Formula & Space group & Case & Functional & Result & observed \\
\hline
rhombohedral Ga4HgP4Te & R3m, #160 & (0001) in-plane biaxial strain of -1.2% & HSE06 & computed direct band gap 0.386 eV; E_strain 3.343 meV/atom; mean in-plane stress σ_∥ (positive = tensile) -2.010 GPa & - \\
zircon scandium vanadate & - & at 8 GPa & HSE06 & computed direct band gap 4.312 eV & ScVO4 (I41/amd) at ambient pressure: optical gap = 3.49 eV (77 K, lowest band of the luminescence excitation spectrum) \\
tetragonal Ga4N5Sc & I-4m2, #119 & in the unit cell of ScAl4N5 & HSE06 & computed direct band gap 3.692 eV & - \\
Ba2TlTaO6 & Fm-3m & - & PBE0 & computed direct band gap 5.039 eV & - \\
rhombohedral Al2AsP & R3m, #160 & - & PBEsol & computed direct band gap 2.129 eV & - \\
BeTe & F-43m & - & DD-r2SCANH & computed direct band gap 4.766 eV & smallest direct gap = 4.2 eV \\
Pb2Be4S3Se3 & P3m1 & on the lattice of Hg2Be4S3Se3 & HISS+SOC & computed direct band gap 0.704 eV & - \\
Ag2HgSiSTe3 & Cm & - & HSE06 & computed direct band gap 1.116 eV & - \\